DFT-LDA run on ZrAuZn₂ (F-43m) finished: cell volume per atom = 16.1 Å^3/atom
AM05 run on TaAl₂ (Cmmm) finished: cell volume per atom = 15.7 Å^3/atom
HISS run on Ag3TeO4F (P-43m) finished: cell volume per atom = 16.1 Å^3/atom
PET-OMAD-S (machine-learned potential) run on PdPt₃Al₈ (Pm-3m) finished: cell volume per atom = 17.1 Å^3/atom
DFT-LDA run on In2BiSb (P4mm) finished: cell volume per atom = 27.8 Å^3/atom
SevenNet-l3i5 (machine-learned potential) run on K₂HfTeO₆ (Fm-3m) finished: cell volume per atom = 13.2 Å^3/atom
r2SCAN meta-GGA run on La₂Ru₃Pt (R-3m) finished: cell volume per atom = 19.1 Å^3/atom
HSE06 hybrid DFT run on LaScGa₂ (P4/mmm), -1% uniaxial strain along [001] finished: cell volume per atom = 22.5 Å^3/atom
MACE-MPA-0 (machine-learned potential) run on MgHgSn₂As₃P (P1) finished: cell volume per atom = 28.0 Å^3/atom
PET-OMAD-S (machine-learned potential) run on LiAlSe2 (P-3m1) finished: cell volume per atom = 18.3 Å^3/atom
r2SCAN meta-GGA run on Hf₂Ni₂GaSb (I-42d) finished: cell volume per atom = 17.7 Å^3/atom
HSE06 hybrid DFT run on CaMg₂NP (P4/mmm) finished: cell volume per atom = 16.5 Å^3/atom
HSE06 hybrid DFT run on SnO₂ (Ima2) finished: cell volume per atom = 27.7 Å^3/atom; vs lab value: SnO2 (P42/mnm): volume 11.91 Å³/atom (diffraction)
r2SCAN meta-GGA run on CaCu₂SiO₄ (I-42m) finished: cell volume per atom = 11.6 Å^3/atom
DFT (PBEsol) run on Pb₃HgTe₄ (R3m) finished: cell volume per atom = 41.9 Å^3/atom
r2SCAN meta-GGA run on GaAlN₂ (P4/mmm), at 6 GPa finished: cell volume per atom = 8.7 Å^3/atom
PET-OMat-S (machine-learned potential) run on Cd2Sn2P3Sb (C2) finished: cell volume per atom = 28.5 Å^3/atom
DFT (PBEsol) run on zinc-blende ZnTe, -1.5% biaxial strain in the (001) plane finished: cell volume per atom = 27.5 Å^3/atom; vs lab value: unstrained ZnTe (F-43m): volume 28.22 Å³/atom (diffraction)
DFT (PBEsol) run on Pb₂Zn₂Se₃Te (Cm) finished: cell volume per atom = 28.0 Å^3/atom
optB88-vdW run on CaMgAu2Ga (F222) finished: cell volume per atom = 21.6 Å^3/atom
PET-OMat-S (machine-learned potential) run on MgTe (R3m), at 0.5 GPa finished: cell volume per atom = 34.0 Å^3/atom; vs lab value: MgTe (P63mc) at ambient pressure: volume 33.00 Å³/atom (diffraction)
HSE06 hybrid DFT run on Y₂Co₄AlGa₃ (Amm2) finished: cell volume per atom = 15.9 Å^3/atom
GFN1-xTB (tight binding) run on B2NAs (P-4m2), at 7.5 GPa finished: cell volume per atom = 9.3 Å^3/atom
r2SCAN+D3(BJ) run on ZrMo₂C₂ (Immm) finished: cell volume per atom = 13.2 Å^3/atom
GFN1-xTB (tight binding) run on Si (Ia-3), -0.8% biaxial strain in the (001) plane finished: cell volume per atom = 19.9 Å^3/atom; vs lab value: unstrained Si (Ia-3): volume 18.26 Å³/atom (diffraction)
HSE06 hybrid DFT run on Sn₃BiSbSe₆ (P312) finished: cell volume per atom = 29.4 Å^3/atom
DFT (PBEsol) run on CuGaC₄N₄ (P-43m), -0.75% uniaxial strain along [111] finished: cell volume per atom = 19.4 Å^3/atom
OFR2 run on MgZn₂S₃ (P31m) finished: cell volume per atom = 20.3 Å^3/atom
r2SCAN meta-GGA run on Sc₆CoRu₃Ni₂ (I4mm) (remark: doubtful: a missing or small moment may come from starting with too little spin, or none) finished: cell volume per atom = 15.9 Å^3/atom
PET-OMat-S (machine-learned potential) run on TiTa2Mn3 (P4/mmm) finished: cell volume per atom = 14.0 Å^3/atom
N12 run on LaPd₂Al (Pmmn) finished: cell volume per atom = 20.5 Å^3/atom
r2SCAN+rVV10 run on AgBO₂ (C2/m) finished: cell volume per atom = 12.0 Å^3/atom